Task: estimate the DFT (PBE) result for monoclinic indium germanate (-0.8% [100] uniaxial strain).
Answer: lattice constant a 6.702 Å, lattice constant b 8.981 Å, lattice constant c 5.014 Å, density 5.486 g/cm³, mean distance to the nearest neighbour 1.837 Å and shortest distance from In to its first shell of neighbours 2.144 Å
Measurements on In2Ge2O7 (C2/m) find a = 6.647, b = 8.773, c = 4.918 Å (300 K, X-ray diffraction, on the paper's own axes).

Task: estimate the DFT (PBE) result for Sr<sub>2</sub>BiTaO<sub>6</sub> [I4/m].
Answer: formation energy -2.53 eV per atom

Task: estimate the DFT (PBE) result for Ag<sub>3</sub>Cu<sub>3</sub>Sn<sub>2</sub> [R3m] (fixed Ni<sub>3</sub>Cu<sub>3</sub>Sn<sub>2</sub> cell).
Answer: computed band gap 0.00 eV

Task: estimate the DFT (PBE) result for marcasite-type ruthenium diantimonide ((001) in-plane biaxial strain of +2.4%, no out-of-plane cell relaxation).
Answer: energy relative to the unstrained cell 23.68 meV/atom and mean in-plane stress, positive in tension 6.871 GPa

Q: What does r2SCAN meta-GGA give for Sn2Pb5Si [R3m]?
A: The formation energy is 0.22 eV per atom.

Q: What does rev-vdW-DF2 give for WMo3S3Te5 [Pm] (at 2 GPa)?
A: The computed smallest direct gap is 0.917 eV.

Q: What does DFT (PBEsol) give for HfCoIr<sub>2</sub>Si<sub>4</sub> [Pm] (biaxial ε<sub>∥</sub> = -3%, (001) plane)?
A: The volume is 13.8 Å³ per atom.

Task: estimate the HSE06 hybrid DFT result for InSi<sub>2</sub>VO<sub>8</sub> [I-4m2].
Answer: computed band gap 2.52 eV

Task: estimate the PBE+D3(BJ) result for AsPO5 [Cc] (remark: doubtful: it includes the strain energy of another functional's geometry).
Answer: formation energy -1.46 eV per atom

Q: What does DFT (PBEsol) give for tetragonal silver thiogallate (relaxed from I-42d) (remark: without LO-TO splitting)?
A: The highest zone-center phonon frequency is 350 cm⁻¹.
In experiments on it, the highest zone-centre phonon is 368 cm⁻¹ (a transverse E mode).

Q: What does WC give for TaTi<sub>3</sub>Si<sub>3</sub>Ge [Pm]?
A: The computed band gap is 0.00 eV.

Q: What does DFT (PBEsol) give for brannerite-type thorium titanate (+1% [001] uniaxial strain) (remark: without LO-TO splitting)?
A: The highest zone-center phonon frequency is 741 cm⁻¹.
When unstrained ThTi2O6 (brannerite (monoclinic), C2/m) is measured, the highest zone-centre phonon is 765 cm⁻¹ (ceramic, Raman spectroscopy).

Task: estimate the PET-MAD-S 1.6+D3(BJ) (machine-learned potential) result for InGa<sub>2</sub>AlSe<sub>4</sub> [P3m1].
Answer: lowest optical phonon at the zone centre (negative if imaginary) 13.07 cm⁻¹

Task: estimate the DFT-LDA result for ordered SnS<sub>1.5</sub>Se<sub>0.5</sub> [P3m1].
Answer: volume 21.8 Å³ per atom

Task: estimate the PET-OMat-S+D3(BJ) (machine-learned potential) result for Sn<sub>3</sub>S<sub>5</sub>Se [Cm].
Answer: lowest optical phonon at the zone centre (negative if imaginary) 50.44 cm⁻¹

Q: What does BLYP+D3 give for niningerite (magnesium sulfide) (biaxial ε<sub>∥</sub> = +3%, (001) plane)?
A: The volume is 19.1 Å³ per atom.
In experiments on unstrained MgS (Fm-3m), the volume is 17.61 Å³/atom (diffraction).